Calculations on monoclinic Sr$_{2}$HfPtO$_{6}$ (space group No. 12) with SevenNet-l3i5 (machine-learned potential) yield a shear modulus (Hill average) of 38.23 GPa, a Young's modulus (Hill average) of 106.7 GPa, a Poisson's ratio (Hill average) of 0.395, a longitudinal speed of sound in a polycrystal of 5.230 km/s, a transverse speed of sound in a polycrystal of 2.176 km/s and an elastic Debye temperature of 309.6 K.
Calculations on monoclinic PoCl (space group No. 12) with HSE06+D3(BJ) yield a calculated band gap of 1.03 eV.
Calculations on cubic LuIrCoIn (space group No. 216) with OFR2 yield a volume of 16.5 Å³ per atom.
With HSE06+D3(BJ), we obtain for hexagonal TiTe$_{2}$ (space group No. 186) (+1.5% (0001) biaxial strain) a lowest optical phonon at the zone centre (negative if imaginary) of 31.10 cm⁻¹.
Calculations on NaAuC2 (space group P4/mmm) with DFT-HSE06 yield a volume of 18.8 Å³ per atom.
Calculations on fcc Sr with DFT-HSE06 yield a calculated band gap of 0.00 eV. Experiment gives it a band gap of 0 eV (fcc, a metal, no gap).
Calculations on rhombohedral LaCuO$_{3}$ with WC yield a volume of 11.4 Å³ per atom. In the lab, it shows a volume of 11.54 Å³/atom (diffraction).
Calculations on orthorhombic Ta$_{2}$V$_{3}$ (space group No. 69) (at 12 gigapascals) with DFT-HSE06 yield a density of states within about 0.2 eV of the Fermi level of 0.904 states/eV per atom.
Calculations on trigonal InGa$_{3}$P$_{2}$As$_{2}$ (space group No. 156) (at 4 gigapascals) with DFT-r2SCAN yield a lowest optical phonon at the zone centre (negative if imaginary) of 45.83 cm⁻¹.
With r²SCAN+rVV10, we obtain for rhombohedral Cd$_{5}$Sn$_{3}$Se$_{8}$ (space group No. 166) (remark: doubtful: it includes the strain energy of another functional's geometry) a formation energy of -0.57 eV per atom.
With DFT-r2SCAN, we obtain for orthorhombic Ca$_{3}$Cd$_{2}$ (space group No. 71) a calculated band gap of 0.00 eV.
Calculations on orthorhombic LaMg (space group No. 63) with SG4 (remark: without LO-TO splitting) yield a highest zone-center phonon of 248 cm⁻¹.